According to DFT-HSE06, Zn₄Te₃Se (space group P4̄3m) has a calculated E_g (direct) of 2.09 eV.
According to DFT-HSE06, CaAl2O4 (space group P21/m) has a calculated E_g (direct) of 6.95 eV.
At the DFT-HSE06 level, AgSe6Br2 (space group P-1) shows a calculated E_g (direct) of 0.99 eV, a ρ of 4.49 g/cc and an E_hull (compound itself excluded from the hull) of 54 meV atom⁻¹.
According to DFT-HSE06, K2Mo2O7 (space group P-1) has a calculated E_g (direct) of 4.87 eV.
At the DFT-HSE06 level, InAlSeS2 (space group P61) shows a calculated E_g (direct) of 2.95 eV and a calculated band gap including spin-orbit coupling of 2.89 eV.
At the DFT-HSE06 level, KAlSb4 (space group Pnma) shows a calculated E_g (direct) of 0.76 eV, a ρ of 4.56 g/cc and an E_hull (compound itself excluded from the hull) of -29 meV atom⁻¹.
In the lab, MoO3 (Pnma) shows a band gap of 2.8 eV (powder, diffuse reflectance). In the lab, MoO3 (orthorhombic alpha-MoO3, Pnma) shows a smallest direct gap of 3.2 eV (nanostructure, diffuse reflectance spectroscopy). According to DFT-HSE06, beta′-MoO3 (space group P21/c) has a calculated E_g (direct) of 2.83 eV and a calculated band gap including spin-orbit coupling of 2.82 eV.
According to DFT-HSE06, YRhO₃ (space group Pnma) has a calculated E_g (direct) of 2.63 eV.